Within DFT (PBE), a 2D form of Mg3CuCl8 (biaxial in-plane strain ε = +1.6%) is found to have a net spin moment of 0.08 μ_B/atom.
Mn2AlP [P2_1] was studied in DFT (PBEsol), where its net spin moment equals 0.50 μ_B/atom.
Within r2SCAN meta-GGA, CdV2P2O10 [Fdd2] is found to have a net spin moment of 0.13 μ_B/atom.
Within DFT-LDA, CoPd3 [P4/mmm] (at 8 GPa) is found to have a net spin moment of 0.69 μ_B/atom. As measured, CoPd3 (alloy, Fm-3m) at ambient pressure has a saturation moment per atom of 0.85 μB (magnetic induction).
Within DFT (PBE), Co3Au [Pm-3m] (+3% [111] uniaxial strain) is found to have a net spin moment of 1.30 μ_B/atom.
Within rSCAN, Li3Fe3PdO8 [R-3m] is found to have a net spin moment of 1.00 μ_B/atom.
Within PW91, Heusler Ni2MnSn ((111) in-plane biaxial strain of -2.25%) is found to have a net spin moment of 0.97 μ_B/atom. When unstrained Ni2MnSn (Fm-3m) is measured, the saturation moment per atom is 1.02 μB.
Cd2FeClBr5 [P3m1] ((0001) in-plane biaxial strain of -1.5%) was studied in rVV10, where its net spin moment equals 0.44 μ_B/atom.
Ni2CoPd [P4/mmm] was studied in DFT (PBE) (remark: doubtful), where its net spin moment equals 0.84 μ_B/atom.
VCuCl2F [P2/m] was studied in DFT-LDA (remark: not the ground state), where its net spin moment equals 0.60 μ_B/atom.
Sr2Mn2O5 [Pbam] (in the ferromagnetic phase) was studied in DFT (PBEsol), where its net spin moment equals 0.89 μ_B/atom.
orthorhombic CrVO4 [Cmcm] (-0.5% uniaxial strain along [001]) was studied in DFT (PBE), where its net spin moment equals 0.50 μ_B/atom.
Within rev-vdW-DF2, CdI2-type ferrous bromide (-0.5% [11-20] uniaxial strain) is found to have a net spin moment of 1.33 μ_B/atom. Measurements on unstrained FeBr2 (P-3m1) find a saturation moment per atom of 1.416 μB (in a saturating field, 4.2 K, magnetization above the metamagnetic transition at 3.15 T).
Within WC, Zn2Mn3O8 [C2/m] is found to have a net spin moment of 0.69 μ_B/atom.
Within rSCAN, CuAuReCl6 [R3] is found to have a net spin moment of 0.33 μ_B/atom.
6H-perovskite Ba3FeIr2O9 was studied in PBE+U, where its net spin moment equals 0.00 μ_B/atom.